Simulation summary

Ti2Ag2C in R-3m
functional: DFT-HSE06
computed band gap: 0.00 eV

Al2SnSe in I-42d
functional: DFT-HSE06
computed band gap: 1.58 eV

Ca2ScRuO6 in Fm-3m
functional: PBEsol+DMFT
remark: not the ground state
computed band gap: 0.71 eV

Ag2ZnIn in I-4m2
functional: SOGGA11
computed band gap: 0.00 eV

BiSbSTe2 in Cm, +2% uniaxial strain along [010], other dimensions held
functional: HSE06+D3(BJ)
computed band gap: 0.75 eV

AgAlS2 in P3m1, +1% biaxial strain in the (10-10) plane, other dimensions held
functional: B1WC
computed band gap: 2.66 eV
measured: unstrained AgAlS2 (chalcopyrite, I-42d): band gap = 3.13 eV

Mo2SSe2Te in R3m, -1.2% biaxial strain in the (0001) plane
functional: LC-ωPBE
computed band gap: 4.55 eV

ordered PbSe0.75Te0.25 in Pmmm
functional: r2SCAN+rVV10
computed band gap: 0.46 eV

Lu3N2 in R-3m
functional: HISS
computed band gap: 0.00 eV

K2HfCl2I4 in C2/m, ε = +2.4% along [001], all other strain components zero
functional: DFT-HSE06
computed band gap: 3.05 eV

ordered Mg0.8Hg0.2S0.4Se0.6 in R3m, strained +3.6% in shear between [11-20] and [0001]
functional: optB88-vdW
computed band gap: 0.79 eV

TaNb2S2Se4 in P3m1
functional: mTASK
computed band gap: 0.00 eV

strontium disulfide in C2/c
functional: DD-r2SCANH
computed band gap: 3.13 eV
measured: SrS2 (C2/c): band gap = 2.47 eV (nanostructure, diffuse reflectance)

AlB2N3 in I-4m2
functional: optPBE-vdW
computed band gap: 3.43 eV

Cd2MnCl6 in P-31m
functional: PBEsol+DMFT
computed band gap: 3.65 eV

Ti3Te in Pm-3n
functional: DFT-HSE06
computed band gap: 0.00 eV

Mg3Zn2CdCl6 in C2/m
functional: DFT-HSE06
remark: doubtful: the cells may differ in a second way, such as a distortion that only some of them made, so their differences needn't come from the stated change
computed band gap: 0.76 eV

KTaO3 in Pm-3m
functional: TASK
computed band gap: 3.19 eV
measured: band gap = 3.55 eV (295 K, spectroscopic ellipsometry)

Be2Si2BiSb3 in C2
functional: DFT-HSE06
computed band gap: 0.86 eV

9R perovskite barium metasilicate, ε = -4.5% along [1-100], all other strain components zero
functional: DFT-PBEsol
computed band gap: 4.22 eV

ordered In0.75Al0.25P0.5As0.5 in R3m
functional: DFT-HSE06
computed band gap: 1.26 eV

NbRu2Al in Fm-3m, +1.6% uniaxial strain along [001], other dimensions held
functional: DFT-HSE06
remark: doubtful
computed band gap: 0.27 eV

Ba3Mg2Cu2As4 in P-3m1
functional: DFT-HSE06
computed band gap: 0.90 eV

YSc3Cu4 in P4/mmm, same cell size and shape as YSc3Pd4
functional: DFT-HSE06
computed band gap: 0.00 eV